How well do first-principles methods describe C7H8N2O4 (P-1)?

Volume: measured: 9.98 Å³/atom (294 K, diffraction) | calculated: r2SCAN+rVV10 9.33 Å³/atom